Simulation summary

Within PBE, Ag2CdTl [Pmm2] (-2% uniaxial strain along [100]) is found to have an electronic DOS in a window of about ±0.2 eV centered on the Fermi energy of 0.314 states/eV per atom and a σ (uniaxial, tension positive) of -1.166 GPa.

CsCl-type ruthenium monosilicide [Pm3̄m] was studied in WC, where its electronic DOS in a window of about ±0.2 eV centered on the Fermi energy equals 0.118 states/eV per atom.

Within PBEsol+D3(BJ), PbGeCS [P3m1] (biaxially strained by -1.5% in the (0001) plane) (remark: doubtful) is found to have an electronic DOS in a window of about ±0.2 eV centered on the Fermi energy of 0.141 states/eV per atom.

SnCuSrO₄ [I4mm] (keeping the CaCuSnO₄ lattice) was studied in PBEsol (remark: doubtful), where its electronic DOS in a window of about ±0.2 eV centered on the Fermi energy equals 0.119 states/eV per atom.

Within TPSS, Mn2PCl [P3m1] (spins alternating (11-20) planes) is found to have an electronic DOS in a window of about ±0.2 eV centered on the Fermi energy of 0.535 states/eV per atom and a maximum local spin moment of 3.397 Bohr magnetons.

Within r2SCAN, SnPbCu₂Te₄ [I4̄] (biaxially strained by +2.4% in the (100) plane) is found to have an electronic DOS in a window of about ±0.2 eV centered on the Fermi energy of 0.386 states/eV per atom.

Within LAK, Nb₂TaC₃ [P3̄m1] (keeping the TaNb₂N₃ lattice) is found to have an electronic DOS in a window of about ±0.2 eV centered on the Fermi energy of 0.307 states/eV per atom.

VTiSiGe [Pmm2] (biaxially strained by +3.6% in the (001) plane) was studied in LDA, where its electronic DOS in a window of about ±0.2 eV centered on the Fermi energy equals 0.697 states/eV per atom.

Within PW91, CuAl₂ [I4/mmm] (+2% uniaxial strain parallel to [100]) is found to have an electronic DOS in a window of about ±0.2 eV centered on the Fermi energy of 0.370 states/eV per atom.

AlWB₃ [Cm] was studied in PBE, where its electronic DOS in a window of about ±0.2 eV centered on the Fermi energy equals 0.094 states/eV per atom.

Si₄CSn₃ [Pm] (+0.8% uniaxial strain parallel to [100]) was studied in r2SCAN, where its electronic DOS in a window of about ±0.2 eV centered on the Fermi energy equals 0.189 states/eV per atom, its strain-induced change in total energy equals 0.444 meV per atom and its σ (uniaxial, tension positive) equals 0.785 GPa.

Within WC, NiCu₃ [I4/mmm] (+2% uniaxial strain parallel to [100]) (remark: doubtful: the average over energy may be far from the value at the Fermi level itself, and can even change the other way) is found to have an electronic DOS in a window of about ±0.2 eV centered on the Fermi energy of 0.457 states/eV per atom.

Within BLYP, NbMo3C2N2 [Pm] (-2.4% biaxial strain in the (010) plane, other dimensions held) is found to have an electronic DOS in a window of about ±0.2 eV centered on the Fermi energy of 0.290 states/eV per atom, a strain-induced change in total energy of 32.70 meV per atom and a mean in-plane normal stress in the tension-positive convention of -20.84 GPa.

Within vdW-DF-C09, BiHfLaKO₆ [F4̄3m] (keeping the KLaHfFeO₆ lattice) (remark: doubtful) is found to have an electronic DOS in a window of about ±0.2 eV centered on the Fermi energy of 0.416 states/eV per atom.

δ-tungsten mononitride was studied in LDA, where its electronic DOS in a window of about ±0.2 eV centered on the Fermi energy equals 0.488 states/eV per atom and its mean magnitude of the group velocity on the Fermi surface equals 7.335 10⁵ m/s.

OsNbLi₂S₆ [R3̄] (under an applied pressure of 2 GPa) was studied in PBEsol, where its electronic DOS in a window of about ±0.2 eV centered on the Fermi energy equals 0.700 states/eV per atom.

ordered Ta₀.₅Nb₀.₅N [Imm2] (biaxially strained by -2% in the (100) plane) was studied in PBE, where its electronic DOS in a window of about ±0.2 eV centered on the Fermi energy equals 0.073 states/eV per atom.

Within r2SCAN, GeSi₄C [P3m1] is found to have an electronic DOS in a window of about ±0.2 eV centered on the Fermi energy of 0.066 states/eV per atom.

Within r2SCAN, Ge₂SbGaTe₅ [P3m1] is found to have an electronic DOS in a window of about ±0.2 eV centered on the Fermi energy of 0.245 states/eV per atom.

tetragonal RuTa (+3.6% axial strain along [100] at fixed cross-section) was studied in WC, where its electronic DOS in a window of about ±0.2 eV centered on the Fermi energy equals 1.047 states/eV per atom, its mean magnitude of the group velocity on the Fermi surface equals 4.549 10⁵ m/s, its strain-induced change in total energy equals 22.68 meV per atom and its σ (uniaxial, tension positive) equals 12.32 GPa.

AlGa₃N₂Sb₂ [Cm] was studied in PBE, where its electronic DOS in a window of about ±0.2 eV centered on the Fermi energy equals 0.192 states/eV per atom.

PbGe2SnTe5 [P3m1] (-1% biaxial strain in the (0001) plane) was studied in rev-vdW-DF2 (remark: doubtful), where its electronic DOS in a window of about ±0.2 eV centered on the Fermi energy equals 0.501 states/eV per atom.

Within r2SCAN, GaB3N2P2 [P3m1] is found to have an electronic DOS in a window of about ±0.2 eV centered on the Fermi energy of 0.204 states/eV per atom.

When FeB (Pnma) is measured, the ordered moment is 1.1 μB (for Fe, 4 K, magnetisation). iron monoboride [Cmcm] was studied in r2SCAN, where its electronic DOS in a window of about ±0.2 eV centered on the Fermi energy equals 0.433 states/eV per atom, its mean magnitude of the group velocity on the Fermi surface equals 3.955 10⁵ m/s, its spin polarisation of the electronic states near the Fermi level equals -47.07 % and its maximum local spin moment equals 2.177 Bohr magnetons.

VHf₃CN₃ [I4mm] (biaxially strained by +1% in the (001) plane) was studied in LDA (remark: doubtful), where its electronic DOS in a window of about ±0.2 eV centered on the Fermi energy equals 0.457 states/eV per atom.

Pt₅Ca [P6/mmm] (biaxially strained by -2% in the (112̄0) plane) was studied in PBEsol, where its electronic DOS in a window of about ±0.2 eV centered on the Fermi energy equals 0.545 states/eV per atom, its strain-induced change in total energy equals 16.32 meV per atom and its mean in-plane normal stress in the tension-positive convention equals -7.178 GPa.

VSSe [P3m1] was studied in r²SCAN+rVV10, where its electronic DOS in a window of about ±0.2 eV centered on the Fermi energy equals 0.351 states/eV per atom, its spin polarisation of the electronic states near the Fermi level equals 4.45 % and its maximum local spin moment equals 1.012 Bohr magnetons.

AgAl [P-6m2] (+0.8% biaxial strain in the (0001) plane) was studied in PBEsol, where its electronic DOS in a window of about ±0.2 eV centered on the Fermi energy equals 0.247 states/eV per atom, its mean magnitude of the group velocity on the Fermi surface equals 9.624 10⁵ m/s, its strain-induced change in total energy equals 1.230 meV per atom and its mean in-plane normal stress in the tension-positive convention equals 1.522 GPa.

PtNbS₄ [C2/m] (under an applied pressure of 1 GPa) was studied in optB88-vdW, where its electronic DOS in a window of about ±0.2 eV centered on the Fermi energy equals 0.626 states/eV per atom.

L12 PdFe₃ (under an applied pressure of 3 GPa) was studied in AM05, where its electronic DOS in a window of about ±0.2 eV centered on the Fermi energy equals 1.067 states/eV per atom, its mean magnitude of the group velocity on the Fermi surface equals 2.968 10⁵ m/s, its spin polarisation of the electronic states near the Fermi level equals -68.18 % and its maximum local spin moment equals 2.642 Bohr magnetons.

Within RPBE, W₃Nb₂C₂N₃ [P6̄m2] (biaxially strained by +1% in the (0001) plane) is found to have an electronic DOS in a window of about ±0.2 eV centered on the Fermi energy of 0.264 states/eV per atom.

Within PBEsol, MoTiHf₂N₄ [P4mm] is found to have an electronic DOS in a window of about ±0.2 eV centered on the Fermi energy of 0.488 states/eV per atom.